Computed values

| Compound | Symmetry | Case | experimental value | Functional | Remark | V/N [Å3/atom] |
|---|---|---|---|---|---|---|
| Sn3N4 | I-43d | - | - | MACE-MPA-0 (machine-learned potential) | - | 15.5 |
| 2H-WTe2 | - | - | - | r²SCAN+rVV10 | - | 25.8 |
| pyrochlore Cd2Sb2O7 | - | - | - | PET-OMat-S+D3(BJ) (machine-learned potential) | - | 12.7 |
| Ti2CSi | No. 166 | (0001)-plane biaxial strain: +0.8% | - | SevenNet-l3i5 (machine-learned potential) | - | 13.1 |
| Ni3Zn3GaSb | No. 38 | P = 12 GPa | - | LDA | - | 12.2 |
| Pb2SnTiO6 | P4mm | - | - | PBEsol | - | 13.2 |
| 2H-WSe2 | No. 194 | (0001)-plane biaxial strain: -1% | unstrained WSe2 (P63/mmc): volume = 20.15 Å³/atom (diffraction) | rVV10 | - | 21.0 |
| K2GaBO4 | No. 216 | P = 7.5 GPa | - | LDA | - | 12.8 |
| Sr2GeMnO6 | No. 164 | P = 1.5 GPa | - | MACE-MPA-0 (machine-learned potential) | not the ground state | 12.8 |
| rock-salt PbTe | Fm-3m | - | volume = 33.36 Å³/atom (120 K, diffraction) | PBEsol | - | 33.4 |
| Ga2AsBi | No. 115 | P = 2 GPa | - | SCAN | doubtful: the cells may differ in a second way, such as a distortion that only some of them made, so their differences needn't come from the stated change | 21.7 |
| ZnAl2O4 spinel | Fd-3m | - | volume = 9.44 Å³/atom (diffraction) | PBEsol | - | 9.5 |
| Hg3Te2S | I4/mmm | at 3 GPa | - | r2SCAN | - | 25.0 |
| LiNbO3-type MgSiO3 | - | - | MgSiO3 (Pbca): volume = 10.41 Å³/atom (diffraction) | PBEsol+U | - | 8.4 |
| orthorhombic TaNi3 | - | - | volume = 12.22 Å³/atom (diffraction) | SevenNet-0 (machine-learned potential) | - | 12.3 |
| AuCrO2 | No. 166 | - | - | MACE-MPA-0 (machine-learned potential) | - | 12.8 |
| rhombohedral Bi | No. 166 | - | volume = 35.38 Å³/atom (diffraction) | r2SCAN | - | 36.6 |
| InAlN2 | No. 156 | - | - | LDA | - | 12.6 |
| L12 Pt3Fe | Pm-3m | - | volume = 14.42 Å³/atom (diffraction) | PW91 | not the ground state | 15.0 |
| YSc2InN4 | Pmm2 | - | - | PET-OMAD-S (machine-learned potential) | - | 12.3 |
| Zr3Mo2Si3 | No. 193 | - | - | MACE-MPA-0 (machine-learned potential) | - | 17.0 |
| Ga3Al2Sb5 | Imm2 | - | - | PBEsol | - | 28.9 |
| SiC | P-6m2 | - | SiC (R3m): volume = 10.33 Å³/atom (diffraction) | GFN1-xTB (tight binding) | - | 9.8 |
| MoWO6 | No. 99 | - | - | PBE | - | 14.4 |